Band gap: theory against experiment

### CeRh3C (Pm-3m)
| source | value | notes |
|---|---|---|
| measured | 0 eV | a metal, no gap |
| DFT-r2SCAN | 0.00 eV | calculated |

### anti-post-perovskite V3PN
| source | value | notes |
|---|---|---|
| measured | 0 eV | filled Re3B type, a metal, no gap |
| DFT-PBE | 0.00 eV | calculated |
| DFT-HSE06 | 0.00 eV | calculated |
| DFT-PBEsol | 0.00 eV | calculated |

### AuCu3-type LaPb3
| source | value | notes |
|---|---|---|
| measured | 0 eV | Cu3Au type, a metal, no gap |
| DFT-PBE | 0.00 eV | calculated |
| DFT-r2SCAN | 0.00 eV | calculated |
| DFT-HSE06 | 0.00 eV | calculated |

### RbAuI3 (C2/m)
| source | value | notes |
|---|---|---|
| measured | 1.11 eV | distorted double perovskite, monoclinic, powder absorption spectroscopy |
| PBE0 | 2.23 eV | calculated |
| DFT-HSE06 | 0.87 eV | calculated |
| DFT-PBE | 0.80 eV | calculated |

### m-LaVO4
| source | value | notes |
|---|---|---|
| measured | 3.5 eV | monoclinic monazite, powder |
| measured | 3.4 eV | monoclinic monazite, powder, 300 K, diffuse reflectance |
| PBE0 | 6.05 eV | calculated |
| DFT-HSE06 | 5.15 eV | calculated |
| GW (G₀W₀@r2SCAN) | 5.72 eV | calculated |

### BiCuOSe (P4/nmm)
| source | value | notes |
|---|---|---|
| measured | 0.82 eV | ZrSiCuAs type |
| DFT-PBE | 0.28 eV | calculated |
| PBE0 | 1.75 eV | calculated |
| DFT-PBEsol | 0.28 eV | calculated |

### C15 PuRu2
| source | value | notes |
|---|---|---|
| measured | 0 eV | MgCu2 type, metallic, no gap |
| DFT-r2SCAN | 0.00 eV | calculated |
| DFT-PBE | 0.00 eV | calculated |
| PBEsol+SOC | 0.00 eV | calculated |

### MoBe12 (I4/mmm)
| source | value | notes |
|---|---|---|
| measured | 0 eV | metallic, no gap |
| DFT-r2SCAN | 0.00 eV | calculated |

### YRh3 (P63/mmc)
| source | value | notes |
|---|---|---|
| measured | 0 eV | CeNi3 type, a metal, no gap |
| DFT-r2SCAN | 0.00 eV | calculated |
| DFT-HSE06 | 0.00 eV | calculated |
| r2SCAN+rVV10 | 0.00 eV | calculated |

### USb (Fm-3m)
| source | value | notes |
|---|---|---|
| measured | 0 eV | NaCl type, metallic, no gap |
| DFT (LDA) | 0.00 eV | calculated |
| DFT-HSE06 | 0.00 eV | calculated |
| DFT-PBEsol | 0.00 eV | calculated |

### Cr3Si-type Nb3Al
| source | value | notes |
|---|---|---|
| measured | 0 eV | a metal, no gap |
| DFT-PBEsol | 0.00 eV | calculated |
| DFT-HSE06 | 0.00 eV | calculated |
| AM05 | 0.00 eV | calculated |

### Cs2NaScI6 (Fm-3m)
| source | value | notes |
|---|---|---|
| measured | 3.1 eV | optical gap, powder, diffuse reflectance |
| DFT-HSE06 | 3.37 eV | calculated |
| DFT (LDA) | 2.13 eV | calculated |
| GW (G₀W₀@PBE) | 4.59 eV | calculated |

### Ti3O5 (C2/m)
| source | value | notes |
|---|---|---|
| measured | 0.3 eV | single crystal, 295 K, onset of optical conductivity from polarized reflectivity |
| DFT-PBEsol | 0.00 eV | calculated |
| DFT (LDA) | 0.00 eV | calculated |
| DFT-HSE06 | 0.00 eV | calculated |

### pyrochlore Nd2Ir2O7
| source | value | notes |
|---|---|---|
| measured | 0.04 eV | pyrochlore, 5 K, optical conductivity |
| DFT-PBE | 0.00 eV | calculated |

### BaBi4Ti4O15 (Cmc21)
| source | value | notes |
|---|---|---|
| measured | 3.2 eV | optical gap, orthorhombic Aurivillius, direct, UV-vis absorption |
| r2SCAN+U | 3.12 eV | calculated |
| DFT-HSE06 | 4.11 eV | calculated |
| DFT-r2SCAN | 3.05 eV | calculated |

### Cs2TeCl6 (Fm-3m)
| source | value | notes |
|---|---|---|
| measured | 3.15 eV | optical gap, powder, 300 K, UV-vis absorption |
| measured | 2.51 eV | optical gap, powder, optical absorption edge |
| DFT-PBE | 2.41 eV | calculated |
| DFT-PBEsol | 2.30 eV | calculated |
| DFT (LDA) | 2.28 eV | calculated |